DFT results

Cu16Al16Si4O41 [Cm, No. 8] was studied in r²SCAN+U+rVV10, where its volume per atom equals 10.4 Å³/atom. In the lab, Sr3PbO (Pm-3m) shows a volume of 27.32 Å³/atom (diffraction). Within r²SCAN, antiperovskite Sr3PbO is found to have a volume per atom of 27.6 Å³/atom. NaSb3O8 [P21/c, No. 14] was studied in r²SCAN, where its volume per atom equals 11.9 Å³/atom. Within r²SCAN+rVV10, Ba4Sr12LaSbS16 [P-1, No. 2] is found to have a volume per atom of 29.0 Å³/atom. Ta2FeOsAl2 [P21/m] was studied in r²SCAN, where its volume per atom equals 14.8 Å³/atom. Measurements on Cd2Nb2O7 (Fd-3m) find a volume of 12.67 Å³/atom (diffraction). Within r²SCAN, Cd2Nb2O7 [I-42d] is found to have a volume per atom of 12.8 Å³/atom. In the lab, Al2O3 (R-3c) shows a volume of 8.47 Å³/atom (diffraction). Within r²SCAN, aluminium oxide [C2/c, No. 15] is found to have a volume per atom of 9.2 Å³/atom. Within r²SCAN+rVV10, ordered Ga0.2Al0.8N [R3m, No. 160] is found to have a volume per atom of 10.6 Å³/atom. As measured, Cs2O2 (Immm) has a volume of 26.11 Å³/atom (diffraction). Within r²SCAN+rVV10, caesium peroxide [Immm, No. 71] is found to have a volume per atom of 25.4 Å³/atom. Within PBE0, Al2Mo2O8(AsO4) [C2/c, No. 15] is found to have a volume per atom of 15.5 Å³/atom. Within r²SCAN, Ag23Au(BO4)(AsO4)7 [P1, No. 1] is found to have a volume per atom of 14.1 Å³/atom. As23Se2S24Br23 [P1, No. 1] was studied in HSE06+D3, where its volume per atom equals 24.6 Å³/atom. barium orthothiosilicate [P21/m, No. 11] was studied in r²SCAN+rVV10, where its volume per atom equals 26.6 Å³/atom. Ta8Zn3 [C2/m, No. 12] was studied in r²SCAN, where its volume per atom equals 17.1 Å³/atom. Hf6Ge11 [P1, No. 1] was studied in r²SCAN, where its volume per atom equals 18.4 Å³/atom. AgMg2GaSe4 [Pmn21, No. 31] was studied in r²SCAN, where its volume per atom equals 25.7 Å³/atom. In experiments on Mg (P63/mmc), the volume is 23.79 Å³/atom (diffraction). Within r²SCAN+rVV10, elemental magnesium [P2/m, No. 10] is found to have a volume per atom of 24.5 Å³/atom. Within r²SCAN, Zr2OsAl3 [P63/mmc, No. 194] is found to have a volume per atom of 17.1 Å³/atom. Within r²SCAN, Sc2AsS [I41/amd, No. 141] is found to have a volume per atom of 19.1 Å³/atom. As measured, HfO2 (P21/c) has a volume of 11.53 Å³/atom (diffraction). Within r²SCAN, rutile hafnium dioxide [P42/mnm, No. 136] is found to have a volume per atom of 12.5 Å³/atom. When SnS (Pnma) is measured, the volume is 24.54 Å³/atom (diffraction). alpha-stannous sulfide [Pnma, No. 62] was studied in vdW-DF3-opt2, where its volume per atom equals 24.4 Å³/atom. Within r²SCAN+rVV10, Rb4NaVWO4F8 [Pmm2, No. 25] is found to have a volume per atom of 15.9 Å³/atom. ReGaSi [P4/nmm] was studied in r²SCAN, where its volume per atom equals 13.6 Å³/atom. Sr3IrO6 [P-31c] was studied in r²SCAN, where its volume per atom equals 16.4 Å³/atom.